Computed values

Q: What does r2SCAN+rVV10 give for SbIO6 [P312]?
A: The theoretical Eg (direct) is 3.09 eV.

Task: estimate the r2SCAN+rVV10 result for a (3 1 1)-oriented cubic BiRuNb surface [F-43m, no. 216] (remark: may be polar).
Answer: surface energy σ 2.00 J/m²

Task: estimate the DFT-r2SCAN result for orthorhombic Pd2Th [Cmcm, no. 63].
Answer: net magnetic moment μ 0.00 μ_B/atom

Task: estimate the r2SCAN+rVV10 result for monoclinic Sn8Nb3 [C2/c, no. 15] (spin polarization neglected).
Answer: ΔEf -0.07 eV atom⁻¹

Q: What does VASP (PBEsol with hybrid band edges) give for GaSe:Cd ([Cd] = 10^17.5 cm⁻³, growth temperature 600 °C, anion share 0)?
A: The decimal logarithm of the hole number density per cubic centimetre is 13.95, the log₁₀(compensating charge density/cm⁻³) is 17.5, the log10 dopant solubility [cm^-3] is 18.11 and the supersaturation in energy terms is -0.209 eV.

Task: estimate the r2SCAN+rVV10 result for ilmenite-type TiMgO3.
Answer: volume 10.2 Å3/atom
When TiMgO3 (R-3) is measured, the volume is 10.25 Å³/atom (diffraction).

Q: What does our DFT code (PBEsol) give for HfO2: polar orthorhombic HfO2 with 1 N, 1 Zr and 3 H added, and 1 Hf and 1 O removed, in charge state +2, structure b88c4a?
A: The ΔE vs. initial structure is 0.00 eV.

Q: What does our DFT code (r2SCAN) give for GaAs co-doped with 10^16.5 cm⁻³ Mg and 10^15 cm⁻³ O and grown at 800 °C with an anion share of 0.25?
A: The decimal logarithm of the hole number density per cubic centimetre is 16.54, the log₁₀(compensating charge density/cm⁻³) is 13.49 and the supersaturation in energy terms is 0.840 eV.

Q: What does r2SCAN ΔSCF with a full core hole give for the −0.5%-strained surface with H3CO–Si(O)(O)–Si–PH2 dimers?
A: The Si 2p chemical shift for the left atom is 2.59 eV and the Si 2p CLS (right atom) is 0.50 eV.

Q: What does a learned potential, on slabs that it relaxed and DFT didn't give for trigonal Sc2HCl [P3m1, no. 156] (face: (0 0 1))?
A: The ⟨γ⟩_Wulff (MLIP-relaxed slabs, not DFT-relaxed) is 0.58 J/m², the area fraction of the dominant facet family in the Wulff shape (MLIP-relaxed slabs, no DFT relaxation) is 55 %, the Wulff shape flatness (MLIP-relaxed slabs, no DFT relaxation) is 3.33, the elongation of the Wulff construction from slabs optimized with a machine learning interatomic potential but not with DFT is 1, the sphericity Ψ of the Wulff construction from slabs optimized with a machine-learned interatomic potential and not with DFT is 0.75 and the relative area of the {001} form in the equilibrium morphology (slabs optimised with a machine-learning force field, not by DFT) is 55 %.

Q: What does DFT-r2SCAN give for tetragonal Ru2TbGe2 [I4/mmm, no. 139]?
A: The volume is 17.7 Å3/atom.
As measured, Ru2TbGe2 (I4/mmm) has a volume of 17.55 Å³/atom (diffraction).

Q: What does G0W0@r2SCAN give for orthorhombic BPS4 [I222, no. 23]?
A: The smallest direct energy gap from single-shot GW with r²SCAN orbitals and eigenvalues is 4.12 eV and the energy of the minimum direct gap above Eg in r²SCAN-based G₀W₀ is 0.18 eV.
As measured, BPS4 (alloy, Ibam) has a band gap of 3.3 eV (UV-vis-NIR spectroscopy).